Calculated properties

With GGA-PBEsol, we obtain for Ag1 Al1 Cu1 (#12) a calculated electronic band gap of 0.0 eV. Calculations on ordered W0.75Mo0.25S2 (#8) with PBE+D3(BJ) yield a calculated electronic band gap of 0.9 eV. Experimentally, W0.75Mo0.25S2 (alloy, P63/mmc) has a band gap of 2.27 eV (1 layer, 300 K, scanning tunnelling spectroscopy). With GGA-PBE, we obtain for an As4 Ta5(110) slab (#87) (6.9 Å thick) a calculated electronic band gap of 0.0 eV. Calculations on a sheet of HfSSe (P-3m1) (4 layers) with HSE03 yield a calculated electronic band gap of 1.1 eV. With TASK, we obtain for ordered Hf0.5Zr0.5Ge0.5Si0.5O4 (#6) a calculated electronic band gap of 3.8 eV. With GGA-PBEsol, we obtain for a layered LiTiO2(11-20) slab (#166) (7.2 Å thick) a calculated electronic band gap of 0.0 eV. Calculations on Ge2 Ni1 Ti1 (#31) with GGA-PBE yield a calculated electronic band gap of 0.0 eV. With GGA-PBE, we obtain for an Al2 Cu1 Ni1(010) slab (#8) (8.7 Å thick) a calculated electronic band gap of 0.0 eV. Calculations on ordered Zr0.25Ti0.75N (#65) with revPBE yield a calculated electronic band gap of 0.0 eV. With GGA-PBEsol, we obtain for a Hg1 Sn3(0001) slab (#194) (5.5 Å thick) a calculated electronic band gap of 0.0 eV. With PBE0@PBE, we obtain for a sheet of alpha-TeI (P-1) (2 layers) a calculated electronic band gap of 2.1 eV. As measured, bulk TeI (α, P-1) has a band gap of 1.32 eV (single crystal, 300 K, direct, optical absorption). With GGA-PBE, we obtain for the (0001) surface of layered hexagonal AlN (P63/mmc) (10.5 Å film) a calculated electronic band gap of 3.3 eV. In experiments on bulk AlN (hexagonal), the band gap is 6.2 eV (300 K, direct).